double perovskite Br₆Cs₂CuIn by r²SCAN → calculated band gap 0.00 eV
Sr2TiRuO6 (P4/mmm), +3% shear strain between [100] and [001] by GGA-PBE → calculated band gap 0.00 eV
AlInN₂ (R3̄m), +2.25% [0001] uniaxial strain by HSE06@PBE → calculated band gap 3.00 eV [expt.: Al0.5In0.5N (alloy, wurtzite, P63mc): optical gap 2.56 eV (film, sputtered on sapphire, degenerate n-type 10^20-10^21 cm-3, Burstein-Moss shifted)]
PtNiGe (Pmn21) by optB88-vdW → calculated band gap 0.00 eV
fluorite magnesium fluoride by HSE → calculated band gap 8.26 eV [expt.: MgF2 (P42/mnm): band gap 12.4 eV (reflectance)]
SnSi4C5 (P3m1), -3.6% biaxial strain in the (0001) plane by GW (G0W0 from PBE) → calculated band gap 0.86 eV
zinc-blende BeS (F-43m) by GGA-PBEsol → calculated band gap 2.91 eV [expt.: band gap 5.5 eV]
MoSSe₃W (P3m1) by GGA-PBEsol → calculated band gap 0.69 eV
Li₂PdS₂ (Immm) by GGA-PBE → calculated band gap 0.59 eV
Fe9PtPd2 (P4/mmm) by GGA-PBEsol → calculated band gap 0.00 eV
α-quartz GeO2 (P3221), at 4.5 GPa by GW (G0W0 from PBE) → calculated band gap 5.94 eV [expt.: GeO2 (hexagonal, quartz type, P3121) at ambient pressure: band gap 6.6 eV]
cubic barium zirconate (Pm3̄m), in the PbZrO₃ lattice by GGA-PBEsol → calculated band gap 3.22 eV [expt.: unstrained BaZrO3 (Pm-3m): band gap 4.93 eV (powder, diffuse reflectance)]
HZO (P4̄m2), (001)-plane biaxial strain: -2.25%, cell clamped out of plane by GW (G0W0 from PBE) → calculated band gap 6.01 eV
GaMn₂Rh (P4/mmm) by LDA → calculated band gap 0.00 eV
AlAs₃Ga₂ (P3m1), biaxially strained by -1.5% in the (0001) plane by rSCAN → calculated band gap 1.37 eV
Au₂KNaO₂Rb₄ (P4/mmm), biaxially strained by -1.5% in the (001) plane by HSE03 → calculated band gap 1.08 eV